InAlO₃ in Pm3̄m | r2SCAN | incompressibility 206 GPa
Ga3P2Sb in I-4m2 | PBEsol | C33 111.7 GPa | C44 51.13 GPa | VRH Poisson's ratio 0.250 | Vickers hardness (empirical model) 6.433 GPa | isotropic aggregate VP 5.163 km/s | speed of sound (shear waves, polycrystal) 2.981 km/s
MgCdGa in I4̄m2 | PBEsol | theoretical band gap 0.00 eV
TaMo₃S₈ in Imm2, [001] axis strained uniaxially by +0.5% | PBE+D3(BJ) | a 3.188 Å | b 23.88 Å | cell parameter along the c axis 5.557 Å | density ρ 5.695 g cm⁻³ | average nearest-neighbor distance ⟨dNN⟩ 2.410 Å | shortest S nearest-neighbour distance 2.407 Å
Ti3CuAl2 in P2/m, -1% biaxial strain in the (001) plane | PBE | atomic volume 15.4 Å3/atom
HfCo₆Ge₃Si₃ in P6̄m2 | PBEsol | a 4.914 Å | cell parameter along the c axis 7.630 Å | density ρ 8.680 g cm⁻³ | average nearest-neighbor distance ⟨dNN⟩ 2.392 Å | shortest Co nearest-neighbour distance 2.356 Å | longest center-to-vertex distance in the Co coordination polyhedron 2.560 Å
CoPtCu in P3m1 | PBEsol | magnetic moment per atom 0.66 μ_B/atom
YLuO₃ in P3m1 | PBEsol | atomic volume 12.7 Å3/atom
ScAu₂ in P6/mmm, at 3 gigapascals | PBEsol | atomic volume 18.0 Å3/atom
Sn₄S₇Se in R3m, [112̄0] axis strained uniaxially by +2.4% | HSE06@PBE | theoretical lowest direct bandgap 1.596 eV
Ga₂PAs in P2₁3 | PET-OMAD-S (machine-learned potential) | atomic volume 19.6 Å3/atom
tungsten diarsenide in C2/m | PBEsol | density of states N(E) averaged over approximately EF ± 0.2 eV 0.391 states/eV per atom
Sc6MgCdC2 in Fm-3m, +1.5% biaxial strain in the (001) plane | PBEsol | density of states N(E) averaged over approximately EF ± 0.2 eV 1.284 states/eV per atom | energy relative to the unstrained structure 2.730 meV per atom | average of the two in-plane principal stresses (tension taken as positive) 2.060 GPa
V2Mo2O11 in R-3m | r²SCAN+D3(BJ)-ATM | electron effective mass 0.70 mₑ
B1 titanium carbide | PW91 (remark: without LO-TO splitting) | top zone-centre optical mode 509 cm-1
GeSe, sheet, +2% biaxial strain in its plane | PBE | E_vac − E_VBM 4.80 eV
Sn₂OF₅ in C2/m | PBE | theoretical lowest direct bandgap 2.472 eV
TaRu in R3̄m | TPSS (remark: doubtful: it includes the strain energy of another functional's geometry) | ΔE (vs. P4/mmm phase) 317.4 meV per atom
TaPtS₄, 2D sheet, both in-plane lattice constants changed by +4.5% | r2SCAN (remark: without LO-TO splitting) | top zone-centre optical mode 326 cm-1
Li₂ZrTeO₆ in R3 | GW (G₀W₀@PBE) | theoretical lowest direct bandgap 5.221 eV
sodium manganese trifluoride in Pm3̄m | PBE+U (remark: doubtful) | hole effective mass mh* harmonically averaged over directions 3.122 mₑ
YSc3AlN5 in Cm | PBEsol | avg. NN distance at the Al site (6 neighbors) 2.177 Å
CdBi₂O₆ in P4₂/mnm | PBE | atomic volume 14.6 Å3/atom [experimental value: CdBi2O6 (P321): volume = 13.93 Å³/atom (diffraction)]
CsCl-type cobalt monosilicide in Pm3̄m | PBEsol | density of states N(E) averaged over approximately EF ± 0.2 eV 0.917 states/eV per atom | ⟨vF⟩ 2.605 10⁵ m/s | degree of spin polarisation around EF -49.46 % | maximum spin magnetic moment on a single atom 0.427 μ_B
3C-silicon carbide in F4̄3m | mBJ | theoretical band gap 2.35 eV [experimental value: band gap = 2.2 eV (3C, 298 K)]
TaNb₅N₆ in P6̄m2, (0001)-plane biaxial strain: -1.2% | PBE | density of states N(E) averaged over approximately EF ± 0.4 eV 0.192 states/eV per atom | energy relative to the unstrained structure 7.196 meV per atom | average of the two in-plane principal stresses (tension taken as positive) -9.011 GPa
LuYbAl₂O₆ in P3̄m1 | MACE-MPA-0 (machine-learned potential) (remark: without LO-TO splitting) | top zone-centre optical mode 718 cm-1
HZO in Pc, (001)-plane biaxial strain: -0.5% | HSE06@PBE | theoretical lowest direct bandgap 6.250 eV
Ag₂TaNbO₆ in R3, (0001)-plane biaxial strain: +1% | HSE06@PBE | theoretical band gap 3.75 eV
WMo₃O₁₂ in Pm, applied [100]–[001] shear of +1.8% | PBE | hole effective mass mh* harmonically averaged over directions 1.783 mₑ
Li₂BiNbO₆ in R3̄ | PBE | hole effective mass mh* harmonically averaged over directions 2.251 mₑ
MgCdTe₂ in P4̄m2, [001] axis strained uniaxially by -1.2% | PBE0@PBE | theoretical lowest direct bandgap 2.929 eV